{"compound": "Hf₂Ta₂C₃(001)", "space_group": "#12", "system": "t_film = 15.9 Å", "method": "r2SCAN+SOC", "electronic DOS in a window of about ±0.2 eV centered on the Fermi energy [states/eV per atom]": 0.348}
{"compound": "CuSnSbSe₃(110)", "space_group": "#11", "system": "t_film = 10.7 Å", "method": "PBEsol+U", "remark": "doubtful: it includes the strain energy of another functional's geometry", "γ_surf [J/m^2]": 0.27}
{"compound": "beta-InSe", "system": "Be-for-Se substitution (Be_Se), substitution level 1/16", "method": "r2SCAN+D3(BJ)", "remark": "doubtful", "ΔE_sub [eV]": 4.37}
{"compound": "La₂YPt₂", "space_group": "#127", "system": "neutral Y on the La site (Y_La), 30-atom supercell", "method": "r²SCAN", "mean outward displacement of first-shell atoms from the defect site [Å]": -0.067, "largest displacement of a host atom [Å]": 0.086}
{"compound": "HfO₂", "space_group": "#60", "method": "TPSS", "remark": "doubtful: it includes the strain energy of another functional's geometry", "ΔEf [eV atom⁻¹]": -3.58, "expt.": "HfO2 (phase not stated): formation enthalpy -271 kcal/mol (298 K)"}
{"compound": "K2NiF4-type K₂CoF₄(001)", "system": "t_film = 19.6 Å", "method": "r²SCAN", "net magnetization [μB per atom]": 0.43}
{"compound": "Cd₂HfSnO₆", "space_group": "#146", "system": "Al-for-Sn substitution (Al_Sn), substitution level 1/4", "method": "GGA-PBEsol", "remark": "doubtful: the moment doesn't fit the electron count, so bands are partly filled on this k-mesh", "net spin magnetisation per cell [Bohr magnetons]": 0.849, "highest spin magnetic moment among all atomic sites [Bohr magnetons]": 0.083}
{"compound": "YTaO₄", "space_group": "#109", "method": "GW (G₀W₀@PBEsol)", "calculated lowest direct bandgap [eV]": 5.238, "expt.": "YTaO4 (C2/c): optical gap 5.0 eV (single crystal, absorption edge from Tauc plots of polarized transmittance)"}
{"compound": "RhAl₈(100)", "space_group": "#139", "system": "t_film = 8.4 Å", "method": "r2SCAN+SOC", "γ_surf [J/m^2]": 1.07}
{"compound": "Cd2HgS2Te", "space_group": "Imm2", "system": "neutral S-on-Te antisite, 30-atom cell, from the pure elements", "method": "PBEsol+D3(BJ)", "remark": "doubtful: it includes the strain energy of another functional's geometry", "energy of formation [eV]": -0.46}
{"compound": "BaRh₂Zn₂", "space_group": "#139", "method": "optPBE-vdW", "electronic DOS in a window of about ±0.4 eV centered on the Fermi energy [states/eV per atom]": 0.561}
{"compound": "Ba₂TeH₂", "space_group": "#139", "method": "GGA-PBEsol", "minimum optical phonon frequency ω_min at the Γ point (imaginary modes negative) [cm⁻¹]": 75.28}
{"compound": "L12 CrPt3", "space_group": "Pm-3m", "system": "Au substituting for Cr, 25% Au", "method": "HISS", "electronic DOS in a window of about ±0.4 eV centered on the Fermi energy [states/eV per atom]": 0.481, "spin polarization P close to the Fermi level [%]": 15.93, "net spin magnetisation per cell [Bohr magnetons]": 13.99, "highest spin magnetic moment among all atomic sites [Bohr magnetons]": 3.446}
{"compound": "CaNi₂Cu₄", "space_group": "#139", "system": "Fe-for-Ni substitution (Fe_Ni), substitution level 1/8", "method": "WC", "electronic DOS in a window of about ±0.4 eV centered on the Fermi energy [states/eV per atom]": 0.624, "spin polarization P close to the Fermi level [%]": -18.17, "net spin magnetisation per cell [Bohr magnetons]": 3.59, "highest spin magnetic moment among all atomic sites [Bohr magnetons]": 2.780}
{"compound": "CdZn3S4", "space_group": "Cm", "method": "r²SCAN", "calculated largest eigenvalue gap in the neighborhood of the Fermi level [eV]": 2.287, "calculated gap between the highest occupied and lowest unoccupied levels [eV]": 2.287, "expt.": "Cd0.25Zn0.75S (alloy, P63mc): band gap 3.2 eV (film, optical absorption)"}
{"compound": "CoB", "space_group": "Pnma", "method": "r²SCAN", "electronic DOS in a window of about ±0.4 eV centered on the Fermi energy [states/eV per atom]": 0.350, "Hill-averaged shear modulus GH [GPa]": 163.5, "polycrystalline Young's modulus (Hill) [GPa]": 420.3, "ν_VRH": 0.285, "isotropic aggregate VP [km s⁻¹]": 8.424, "aggregate shear-wave velocity VS [km s⁻¹]": 4.619}
{"compound": "RbLi2YCl6", "space_group": "R-3", "system": "neutral Y interstitial, 40-atom cell", "method": "optPBE-vdW", "net spin magnetisation per cell [Bohr magnetons]": 1, "highest spin magnetic moment among all atomic sites [Bohr magnetons]": 0.284}
{"compound": "Ru₂Rh₃Pt₄(100)", "space_group": "#12", "system": "t_film = 5.5 Å", "method": "PET-MAD-S 1.6 (machine-learned potential)", "γ_surf [J/m^2]": 2.84}
{"compound": "Sc₁₂ZrIn₃", "space_group": "#123", "system": "Sn-for-In substitution (Sn_In) (site 2 of 2), substitution level 1/6", "method": "mBEEF", "remark": "doubtful: it includes the strain energy of another functional's geometry", "ΔE_sub [eV]": -0.40}
{"compound": "Cu3Au-type VPt₃", "system": "Ag-for-Pt substitution (Ag_Pt), substitution level 1/24", "method": "r²SCAN", "ΔE_sub [eV]": 1.09}
{"compound": "Ga₂V₂O₇(110)", "space_group": "#12", "system": "t_film = 14.6 Å", "method": "HISS", "highest spin magnetic moment among all atomic sites [Bohr magnetons]": 1.484}
{"compound": "Pt₂Cu(001)", "space_group": "#63", "system": "t_film = 9.7 Å", "method": "TM", "vacuum work function [eV]": 5.39}
{"compound": "LaCuIn₂(001)", "space_group": "#63", "system": "t_film = 10.9 Å", "method": "HISS", "electronic DOS in a window of about ±0.2 eV centered on the Fermi energy [states/eV per atom]": 0.527}
{"compound": "Ga₂AlPAs₂", "space_group": "#44", "method": "HSE06@PBE", "calculated lowest direct bandgap [eV]": 1.942}
{"compound": "ZrPt5Zn4", "space_group": "P4/mmm", "method": "GGA-PBEsol", "stiffness matrix element C33 [GPa]": 251.2, "stiffness matrix element C44 [GPa]": 98.89, "ν_VRH": 0.329, "isotropic aggregate VP [km s⁻¹]": 4.468, "aggregate shear-wave velocity VS [km s⁻¹]": 2.256, "Debye characteristic temperature from elastic data [K]": 307.9}
{"compound": "Ta2W3Mo2", "system": "(10-11) film, about 11 Å thick (on the ordered crystal's own axes), with Nb for the outermost Ta", "method": "GGA-PBEsol", "mean nearest-neighbour (NN) spacing [Å]": 2.640, "distance between the outermost atomic planes [Å]": 10.47, "separation between a replacement atom and the closest atom in the rest of the thin film [Å]": 2.543}
{"compound": "BaInAlTe₄", "space_group": "#125", "method": "HISS+SOC", "calculated lowest direct bandgap [eV]": 1.777}
{"compound": "TaW2ReSe8", "space_group": "Pmm2", "method": "rVV10", "spin polarization P close to the Fermi level [%]": 2.43, "frequency of the highest optical mode at Γ in the computed cell [cm⁻¹]": 273.2, "highest spin magnetic moment among all atomic sites [Bohr magnetons]": 0.160, "ν_VRH": 0.239}
{"compound": "cubic Laves phase NbCo₂", "system": "As-for-Co substitution (As_Co), substitution level 1/16", "method": "r2SCAN+rVV10", "ΔE_sub [eV]": -1.54}
{"compound": "Ta2WMoN4", "space_group": "P2/m", "system": "Hf substituting for Ta (site 2 of 2), 1 in 8", "method": "PET-OMat-S (machine-learned potential)", "ΔE_sub [eV]": -0.88}
{"compound": "BaIn2As2", "space_group": "P2/m", "system": "Se substituting for As (site 2 of 4), 1 in 16", "method": "HSE06", "calculated largest eigenvalue gap in the neighborhood of the Fermi level [eV]": 0.478, "calculated gap between the highest occupied and lowest unoccupied levels [eV]": 0.000}
{"compound": "Y₃CuSiS₇", "space_group": "#173", "system": "Sb-for-S substitution (Sb_S) (site 2 of 3), substitution level 1/14", "method": "LDA", "remark": "doubtful: it includes the strain energy of another functional's geometry", "ΔE_sub [eV]": 4.05}